DFT results

crystal; symmetry; theory; mean atomic volume [Å³ per atom]; measured
trigonal Ge3C; No. 156; PBE; 17.8; -
tetragonal SiO2; No. 141; PBEsol; 8.8; SiO2 (P3221): volume = 12.54 Å³/atom (diffraction)
monoclinic Ta2O5; No. 8; MACE-MPA-0 (machine-learned potential); 13.2; Ta2O5 (Pmmm): volume = 12.73 Å³/atom (diffraction)
monoclinic CuLi2TeS3I; No. 8; PBE; 24.3; -
orthorhombic NiFeB; No. 69; PET-OMat-S (machine-learned potential); 8.8; -
tetragonal Al4Co3Pt; No. 123; PBE; 12.4; -
Sn4Ge10SiC; Pm; PBEsol; 23.6; -
hexagonal GaBNAs; No. 187; PBE+D3(BJ); 15.9; -
trigonal Zn2SrSb2; No. 164; PW91; 28.1; volume = 27.06 Å³/atom (diffraction)
rock-salt CaSe; -; r2SCAN; 26.2; -
tetragonal AlBAs2; No. 115; PBE; 18.6; -
Cs2Pb2Cl3Br3; Amm2; PW91; 37.5; -